Calculated properties

crystal & symmetry & case & functional & remark & result & experiment \\
\hline
ordered Al$_{0.2}$Ga$_{0.8}$P$_{0.4}$As$_{0.6}$ & Cm, #8 & - & GFN1-xTB (tight binding) & - & volume 23 Å³/atom & - \\
ordered Mg$_{0.5}$Zn$_{0.5}$Sc & P4/mmm, #123 & Zn$_{\mathrm{Sc}}^{×}$, 32 atoms per supercell, pure elements as reference & r2SCAN+D3(BJ) & - & formation energy 0.6 eV & - \\
tetragonal KN$_{3}$ & - & - & HSEsol & - & volume 16 Å³/atom & volume 16.62 Å³/atom (diffraction) \\
(10-10) Mg$_{5}$Cu surface & P-62m, #189 & slab thickness = 18.4 Å & LDA & - & density of states within about 0.2 eV of the Fermi level 0.361 states/eV per atom & - \\
Sr$_{2}$TiPd$_{3}$As$_{4}$ & P-4m2, #115 & Ba$_{\mathrm{Sr}}$, 25% Ba doping & HSE06 & - & density of states within about 0.4 eV of the Fermi level 0.345 states/eV per atom & - \\
Cu$_{3}$N & Pm-3m, #221 & Mn$_{\mathrm{Cu}}$, substitution level 1/24 & LDA & doubtful: the moment doesn't fit the electron count, so bands are partly filled on this k-mesh & net spin moment of the cell 4.444 μB; largest spin moment on one atom 3.378 μB & - \\
(1 1 0) HfPdAgIn surface & F-43m, #216 & slab thickness = 9.3 Å & r2SCAN & - & calculated band gap 0.0 eV & - \\
ordered TiPdAuIn$_{0.5}$Al$_{0.5}$ & P-4m2, #115 & - & r2SCAN & - & lattice constant a 4.409 Å; lattice constant c 6.766 Å & - \\